Simulation summary

Task: estimate the optB88-vdW result for triclinic LiSrAl3N4 [No. 2].
Answer: calculated band gap 3.02 eV
As measured, it has a band gap of 4.7 eV.

Task: estimate the LC-ωPBE result for crocoite (PbCrO4) (geometry optimized with r2SCAN).
Answer: calculated band gap 7.68 eV
Experimentally, it has a band gap of 2.3 eV (monazite, monoclinic P21/n, optical absorption).

Q: What does vdW-DF2 give for monoclinic Bi7O5F11 [No. 5]?
A: The calculated band gap is 3.69 eV.
In the lab, it shows a band gap of 4.05 eV (UV-vis diffuse reflectance).

Q: What does QSGW give for monoclinic Li2In2SiSe6 [No. 9] (using the r2SCAN-rVV10 relaxed structure)?
A: The calculated band gap is 3.49 eV.
Experimentally, Li2In2SiSe6 (Cc) has a band gap of 2.54 eV (powder).

Q: What does LC-ωPBE give for monoclinic Ag2In2GeSe6 [No. 9] (using the r2SCAN-rVV10 relaxed structure)?
A: The calculated band gap is 5.94 eV.
In the lab, it shows a band gap of 1.62 eV (100 K, optical absorption edge).

Task: estimate the BLYP result for orthorhombic YAlO3.
Answer: calculated band gap 5.67 eV

Q: What does HSE06 give for orthorhombic SbF3 [No. 40]?
A: The calculated band gap is 5.75 eV.
In experiments on it, the optical gap is 4.3 eV (UV-vis-NIR absorption edge).

Task: estimate the LAK result for monoclinic LiSrBO3 [No. 14] (geometry optimized with r2SCAN).
Answer: calculated band gap 5.24 eV
Measurements on LiSrBO3 (P21/c) find an optical gap of 5.81 eV (powder, sol-gel phosphor host, Gd-doped samples studied, diffuse reflectance).

Q: What does r2SCAN give for orthorhombic Sr2(VO)3(SeO3)5 [No. 62]?
A: The calculated band gap is 1.88 eV.

Q: What does revTPSS give for monoclinic Pb2VO2(SeO3)2Cl [No. 4]?
A: The calculated band gap is 1.45 eV.
In experiments on Pb2VO2(SeO3)2Cl (monoclinic), the band gap is 2.41 eV.

Q: What does PBE0 give for CoS2 [Pa-3]?
A: The calculated band gap is 0.87 eV.
As measured, it has a band gap of 0 eV (a metal, no gap).

Task: estimate the HSE06 result for Cs2Cd3Te4 [Ibam] (on the r2SCAN+rVV10 structure).
Answer: calculated band gap 2.47 eV
In the lab, it shows a band gap of 2.45 eV (single crystal, direct, undoped).

Task: estimate the r2SCAN+rVV10 result for orthorhombic Ba3P3O10Cl [No. 29].
Answer: calculated band gap 5.98 eV

Task: estimate the G0W0 from PBE result for monoclinic KSb [No. 14] (using the r2SCAN-rVV10 relaxed structure).
Answer: calculated band gap 1.36 eV
As measured, it has a band gap of 0.9 eV.

Q: What does r2SCAN+rVV10 give for wurtzite BeO [No. 186]?
A: The calculated band gap is 8.54 eV.
In experiments on it, the band gap is 10.59 eV (ground-state structure, not zinc-blende).

Task: estimate the PBE+D3 result for 7M weberite Ca2Ta2O7.
Answer: calculated band gap 3.39 eV

Task: estimate the r2SCAN+rVV10 result for LaSbS2Br2 [P21/c].
Answer: calculated band gap 2.45 eV

Q: What does r2SCAN0 give for orthorhombic CsCu2I3 [No. 63] (using the r2SCAN-rVV10 relaxed structure)?
A: The calculated band gap is 4.25 eV.

Q: What does an optimally tuned hybrid with spin-orbit coupling give for monoclinic Cs3Nb2AsSe11 [No. 9] (using the r2SCAN-rVV10 relaxed structure)?
A: The calculated band gap is 2.27 eV.

Task: estimate the HSE06 result for spinel ZnCo2O4 (geometry: r2SCAN+U).
Answer: calculated band gap 3.96 eV
Experimentally, ZnCo2O4 (Fd-3m) has an optical gap of 2.26 eV (film, optical transmission).

Q: What does HSE06 give for CaC2 [I4/mmm]?
A: The calculated band gap is 2.65 eV.

Q: What does PBE0 give for CdI2-type CoBr2 (structure optimized with r2SCAN+rVV10+U)?
A: The calculated band gap is 4.29 eV.
In the lab, CoBr2 (P-3m1) shows a band gap of 3.0 eV (film, 1 layer, scanning tunnelling spectroscopy).

Q: What does vdW-DF2 give for orthorhombic Cr7C3 [No. 62]?
A: The calculated band gap is 0.00 eV.
As measured, Cr7C3 (phase not stated) has a band gap of 0 eV (metallic, no gap).

Q: What does BLYP give for zinc-blende CdSe [No. 216]?
A: The calculated band gap is 0.28 eV.
Experiment gives it a band gap of 1.7 eV (zincblende, 300 K).

Task: estimate the CAM-B3LYP result for cubic CsSnCl3 [No. 221] (using the r2SCAN-rVV10 relaxed structure).
Answer: calculated band gap 3.62 eV
As measured, it has a band gap of 2.83 eV (cubic perovskite, powder, 300 K, UV-visible diffuse reflectance).

Task: estimate the PBE0 result for chalcopyrite CuAlTe2 (using the r2SCAN-rVV10 relaxed structure).
Answer: calculated band gap 2.90 eV
Measurements on it find a band gap of 2.06 eV.

Q: What does BLYP give for spinel CoCr2O4 [Fd-3m]?
A: The calculated band gap is 0.77 eV.
In the lab, it shows a band gap of 2.5 eV (single crystal, 10 K, optical conductivity onset from reflectivity).

Q: What does TASK give for 1T-ZrS2 [No. 164] (using the r2SCAN-rVV10 relaxed structure)?
A: The calculated band gap is 1.65 eV.
When ZrS2 (P-3m1) is measured, the band gap is 1.7 eV (1T).

Task: estimate the LC-ωPBE result for lime (CaO) (geometry optimized with r2SCAN).
Answer: calculated band gap 10.79 eV
In experiments on it, the band gap is 6.9 eV (direct, optical).

Q: What does r2SCANh give for B1 KF (geometry optimized with r2SCAN)?
A: The calculated band gap is 7.90 eV.
Measurements on it find a band gap of 10.8 eV.

Q: What does rev-vdW-DF2 give for Cu2O(SO4) [C2/m]?
A: The calculated band gap is 0.25 eV.

Task: estimate the r2SCANh result for thortveitite-type Mn2P2O7.
Answer: calculated band gap 4.86 eV